Simulation summary

AuCuO2 [No. 194] | r2SCAN meta-GGA | net moment 0.42 μB/atom
UAlBa2O6 [No. 225] | r2SCAN+U | volume 14.0 Å³/atom
HfTl2S3 [No. 11] | r2SCAN meta-GGA | volume 25.9 Å³/atom
MnScAlO4 [R3m] | r2SCAN+U | magnetisation with spins free to turn 0.00 T | net moment per magnetic atom with spins free to turn 0.00 μB
FeMnGe [No. 164] | r2SCAN+rVV10 | density 7.88 g/cm³ | energy above competing phases 95 meV/atom | cohesive energy 4.23 eV/atom | states at Fermi level 0.60 per eV per atom
Be4FeNb [No. 187] | r2SCAN meta-GGA | calculated band gap 0.00 eV
ZnRb2O2 [No. 72] | r2SCAN meta-GGA | net moment 0.00 μB/atom
Sm3Pd3Bi4 [I-43d], compare: mixture | RPBE (remark: 4f levels left out) | volume in RPBE 26.48 Å³ per atom | formation energy in RPBE -0.756 eV per atom
BiAgK2 [No. 63] | r2SCAN+rVV10 | shear modulus 9.4 GPa | Young's modulus 24.3 GPa
VMnCa2O6 [No. 14] | r2SCAN+U | density 4.34 g/cm³ | states at Fermi level 0.06 per eV per atom
Au2WNb2 [No. 129] | r2SCAN meta-GGA | shear modulus 60 GPa | Young's modulus 164 GPa
Sm2Bi [P-62m] | r2SCAN meta-GGA (remark: 4f levels left out) | calculated band gap 0.00 eV
Ir4Os4Ru [No. 139] | DFT (PBE) | density 21.00 g/cm³ | energy above competing phases 39 meV/atom | cohesive energy 7.73 eV/atom | states at Fermi level 0.80 per eV per atom
NaGaH3 [P21/c] | r2SCAN meta-GGA | net moment 0.00 μB/atom
FeMg3H6 [No. 63] | HSE06 hybrid DFT | calculated band gap 2.11 eV
Rb5Sc3Mo2S10 [C2/m] | r2SCAN+rVV10 | density 3.83 g/cm³ | energy above competing phases 51 meV/atom | cohesive energy 4.58 eV/atom
V3Ba2HP6O22 [No. 2] | r2SCAN+U (remark: the magnetic order is undecided) | largest atomic moment 1.54 μB | magnetisation 0.16 T | lead of parallel spins over the best other order 0.0 meV per magnetic atom
Ag2O3 [No. 43] | TASK | calculated excess of the least direct gap over the band gap in TASK 0.18 eV
ZnHgCs2F6 [No. 166] | r2SCAN meta-GGA | density 6.36 g/cm³ | energy above competing phases 13 meV/atom | cohesive energy 3.34 eV/atom
LiSbB2O6 [No. 148] | a learned potential, which relaxed it where DFT didn't | volume, as a learned potential alone relaxes it 9.34 Å³ per atom | formation energy, as a learned potential alone relaxes it -2.329 eV per atom | energy above rivals, as a learned potential alone relaxes it 8 meV per atom
CaMg2N2 [P-3m1] | r2SCAN meta-GGA | calculated band gap 2.77 eV; vs experiment: band gap 3.25 eV (powder, optical reflectance)
AlLiS2 [No. 122] | HSEsol | energy of formation -1.43 eV/atom
Si(BO3)Cl [P-1] | r2SCAN meta-GGA | net moment 0.00 μB/atom
Be2ZnN2 [No. 166] | DFT (PBEsol) | net moment 0.00 μB/atom
BiCeSe2F2 [No. 166] | r2SCAN+rVV10 | energy of formation -2.42 eV/atom
K3RbO2 [No. 115] | DD-r2SCANH with spin-orbit coupling | calculated band gap 4.43 eV
BaCoC2O6 [No. 166] | r2SCAN meta-GGA | volume 12.2 Å³/atom
ScMgAl [Cmmm], (010) surface | r2SCAN meta-GGA | surface energy 1.09 J/m2
CoCs3Br5 [No. 140], double counting: following, kelvin: 600 | PBEsol+DMFT at 600 K, paramagnetic | gap of the paramagnet by DMFT 3.4 eV | paramagnet's largest lasting local moment along one axis by DMFT 2.9 μB | largest instantaneous local moment along one axis by DMFT 2.89 μB
HgMgCs2F6 [No. 225] | r2SCAN meta-GGA | density 6.04 g/cm³ | energy above competing phases 1 meV/atom | cohesive energy 3.74 eV/atom
Cd3Ag2Cs3F12 [No. 1] | DFT (PBE) | density 5.20 g/cm³ | energy above competing phases 46 meV/atom | cohesive energy 3.23 eV/atom
Br2N2H6 [No. 166] | vdW-DF2 | energy of formation -0.21 eV/atom; vs experiment: Br2N2H6 (solid): formation enthalpy -64.8 kcal/mol (298 K)